Computed values

At the MACE-MPA-0 (machine-learned potential) level, Ta2MoCo9 (space group No. 160) shows a C44 of 94.05 GPa, a Poisson's ratio (Voigt–Reuss–Hill average) of 0.298, a speed of sound (longitudinal, polycrystalline) of 5.745 km s⁻¹, an aggregate shear-wave velocity V_S of 3.083 km s⁻¹ and a Debye temperature (elastic) of 448.1 K.
According to GW (G₀W₀@PBE), ScInN2 (space group No. 123) (ε_[110] = +1%, uniaxial) has a calculated direct band gap of 1.183 eV.
At the PBE level, Al3Co (space group Pm-3m) shows a Poisson's ratio (Voigt–Reuss–Hill average) of 0.296, a speed of sound (longitudinal, polycrystalline) of 6.936 km s⁻¹, an aggregate shear-wave velocity V_S of 3.736 km s⁻¹ and a Debye temperature (elastic) of 519.5 K.
At the PET-MAD-S 1.6 (machine-learned potential) level, phenacite-type trigermanium tetranitride shows an isotropic shear modulus μ (Hill approximation) of 81.23 GPa, a polycrystalline Young's modulus (Hill) of 213.4 GPa, a C11 of 294.0 GPa, a C12 of 160.0 GPa, a C13 of 99.78 GPa and a C33 of 415.6 GPa. In the lab, Ge3N4 (Fd-3m) shows a shear modulus of 188 GPa (laser ultrasonics).
At the HSE06@PBE level, ZnAl2O4 spinel (space group Fd-3m) (+1.5% biaxial strain in the (001) plane) shows a calculated direct band gap of 5.558 eV.
According to PBE, ScGe2BiSe5 (space group No. 156) has a calculated E_gap of 0.00 eV.
According to PBE, SrCuSb (space group No. 194) ([0001] axis strained by +2%, remaining dimensions unchanged) (remark: doubtful) has a N(E) within ~0.2 eV of E_F of 0.092 states/eV per atom.
At the PBE level, zinc monoselenide ([111] axis strained by +2%, remaining dimensions unchanged) shows a strain energy per atom of 3.613 meV/atom and a stress along the uniaxial loading direction (positive for tension) of 1.903 GPa.